Simulation summary

Zn3Hf [#225]; DFT (LDA); density of electronic states g(E) within roughly 0.2 eV on either side of the Fermi level 0.251 states/eV per atom; mean magnitude of the group velocity on the Fermi surface 6.164 10⁵ m/s; arithmetic mean of the Voigt and Reuss shear moduli 45.89 GPa; Hill-averaged Young's modulus 123.8 GPa; ν_VRH 0.349; vL (polycrystal) 4.271 km/s
bcc V, +1.5% biaxial strain in the (110) plane, other dimensions held; optB88-vdW; density of electronic states g(E) within roughly 0.2 eV on either side of the Fermi level 1.882 states/eV per atom; mean magnitude of the group velocity on the Fermi surface 3.785 10⁵ m/s; energy difference ΔE with respect to the unstrained lattice 7.106 meV per atom; direction-averaged in-plane stress σip (positive for tension) 5.377 GPa
kotulskite (PdTe); PBE+SOC; density of electronic states g(E) within roughly 0.2 eV on either side of the Fermi level 0.502 states/eV per atom; mean magnitude of the group velocity on the Fermi surface 5.556 10⁵ m/s
alpha-Sn [Fd-3m], at 1 GPa; DFT-PBEsol; density of electronic states g(E) within roughly 0.2 eV on either side of the Fermi level 0.060 states/eV per atom
ordered WGe0.5Si0.5 [#187]; DFT-PBE; density of electronic states g(E) within roughly 0.2 eV on either side of the Fermi level 0.331 states/eV per atom; mean magnitude of the group velocity on the Fermi surface 4.435 10⁵ m/s
face-centered cubic Pt, -1.5% biaxial strain in the (001) plane; DFT (LDA); density of electronic states g(E) within roughly 0.2 eV on either side of the Fermi level 1.752 states/eV per atom; mean magnitude of the group velocity on the Fermi surface 4.331 10⁵ m/s; direction-averaged ωp 9.038 eV; Drude ħω_p (ab-plane component) 9.071 eV; free-carrier plasma energy in the c direction 8.971 eV; ρ × λ (directional average) 3.441 10⁻¹⁶ Ω m² [observed: unstrained Pt (Fm-3m): plasma energy 5.1 eV]
Al2AuCo [#225], on the lattice of CoCuAl2; DFT-PBE; density of electronic states g(E) within roughly 0.2 eV on either side of the Fermi level 0.551 states/eV per atom; mean magnitude of the group velocity on the Fermi surface 5.443 10⁵ m/s; highest spin moment of any atom 0.000 μB
rock-salt TaC [Fm-3m], -0.5% biaxial strain in the (001) plane; revPBE; density of electronic states g(E) within roughly 0.2 eV on either side of the Fermi level 0.309 states/eV per atom; mean magnitude of the group velocity on the Fermi surface 9.692 10⁵ m/s; energy difference ΔE with respect to the unstrained lattice 1.417 meV per atom; direction-averaged in-plane stress σip (positive for tension) -4.109 GPa
B2 AlCo [#221], -1.5% biaxial strain in the (001) plane, other dimensions held; DFT-r2SCAN; density of electronic states g(E) within roughly 0.2 eV on either side of the Fermi level 0.332 states/eV per atom; mean magnitude of the group velocity on the Fermi surface 3.027 10⁵ m/s; direction-averaged ωp 3.883 eV; Drude ħω_p (ab-plane component) 3.842 eV; free-carrier plasma energy in the c direction 3.962 eV; ρ × λ (directional average) 19.29 10⁻¹⁶ Ω m²
Co2ScSi2 [#139]; DFT (LDA); density of electronic states g(E) within roughly 0.2 eV on either side of the Fermi level 0.501 states/eV per atom
PtRu5 [#155]; DFT-PBE; density of electronic states g(E) within roughly 0.2 eV on either side of the Fermi level 0.900 states/eV per atom
Pd [#225]; DFT-r2SCAN; density of electronic states g(E) within roughly 0.2 eV on either side of the Fermi level 2.061 states/eV per atom; mean magnitude of the group velocity on the Fermi surface 2.886 10⁵ m/s; direction-averaged ωp 7.285 eV; ρ × λ (directional average) 4.489 10⁻¹⁶ Ω m² [observed: plasma energy 5.67 eV (from infrared Drude fit, optical)]
hexagonal Ag2O [#164]; DFT-PBE; density of electronic states g(E) within roughly 0.2 eV on either side of the Fermi level 0.635 states/eV per atom; mean magnitude of the group velocity on the Fermi surface 3.801 10⁵ m/s
delta-TiCu [P4/mmm]; DFT-PBE; density of electronic states g(E) within roughly 0.2 eV on either side of the Fermi level 1.331 states/eV per atom; mean magnitude of the group velocity on the Fermi surface 3.647 10⁵ m/s
hcp Cd [P63/mmc], +0.8% uniaxial strain along [0001]; DFT-PBEsol; density of electronic states g(E) within roughly 0.2 eV on either side of the Fermi level 0.216 states/eV per atom; mean magnitude of the group velocity on the Fermi surface 14.44 10⁵ m/s; direction-averaged ωp 8.002 eV; Drude ħω_p (ab-plane component) 7.828 eV; free-carrier plasma energy in the c direction 8.341 eV; ρ × λ (directional average) 12.08 10⁻¹⁶ Ω m²
Rh2CaP2 [#139]; DFT (LDA); density of electronic states g(E) within roughly 0.2 eV on either side of the Fermi level 0.558 states/eV per atom
antiperovskite Ti3InC [Pm-3m]; DFT (LDA); density of electronic states g(E) within roughly 0.2 eV on either side of the Fermi level 0.668 states/eV per atom
MoZr [#221], on the lattice of TiMo; DFT-r2SCAN; density of electronic states g(E) within roughly 0.2 eV on either side of the Fermi level 1.265 states/eV per atom; mean magnitude of the group velocity on the Fermi surface 5.596 10⁵ m/s; direction-averaged ωp 9.847 eV; ρ × λ (directional average) 3.773 10⁻¹⁶ Ω m²
L12 Ni3Ge, +1.6% uniaxial strain along [111]; DFT-PBEsol (remark: doubtful); density of electronic states g(E) within roughly 0.2 eV on either side of the Fermi level 0.484 states/eV per atom
cubic TiH2; DFT-PBE; density of electronic states g(E) within roughly 0.2 eV on either side of the Fermi level 0.582 states/eV per atom; mean magnitude of the group velocity on the Fermi surface 1.901 10⁵ m/s
Ti [Fm-3m], +1.6% biaxial strain in the (111) plane, other dimensions held; DFT-PBEsol; density of electronic states g(E) within roughly 0.2 eV on either side of the Fermi level 1.716 states/eV per atom; mean magnitude of the group velocity on the Fermi surface 3.406 10⁵ m/s; direction-averaged ωp 5.809 eV; Drude ħω_p (ab-plane component) 5.835 eV; free-carrier plasma energy in the c direction 5.754 eV; ρ × λ (directional average) 5.457 10⁻¹⁶ Ω m² [observed: unstrained Ti (P63/mmc): plasma energy 2.52 eV (Drude fit by eye to infrared optical constants)]
B2 AlIr [#221]; DFT-r2SCAN (remark: doubtful); density of electronic states g(E) within roughly 0.2 eV on either side of the Fermi level 0.206 states/eV per atom; mean magnitude of the group velocity on the Fermi surface 4.228 10⁵ m/s
CsCl-type AgLi; DFT-PBEsol; density of electronic states g(E) within roughly 0.2 eV on either side of the Fermi level 0.292 states/eV per atom; arithmetic mean of the Voigt and Reuss shear moduli 14.83 GPa; Hill-averaged Young's modulus 40.50 GPa; elastic stiffness constant C11 54.42 GPa; elastic stiffness constant C12 47.98 GPa; elastic stiffness constant C44 35.47 GPa
Nb2CuRu [#123]; DFT-PBEsol; density of electronic states g(E) within roughly 0.2 eV on either side of the Fermi level 0.804 states/eV per atom; mean magnitude of the group velocity on the Fermi surface 3.321 10⁵ m/s; arithmetic mean of the Voigt and Reuss shear moduli 54.15 GPa; Hill-averaged Young's modulus 149.6 GPa; elastic stiffness constant C11 272.5 GPa; elastic stiffness constant C12 172.9 GPa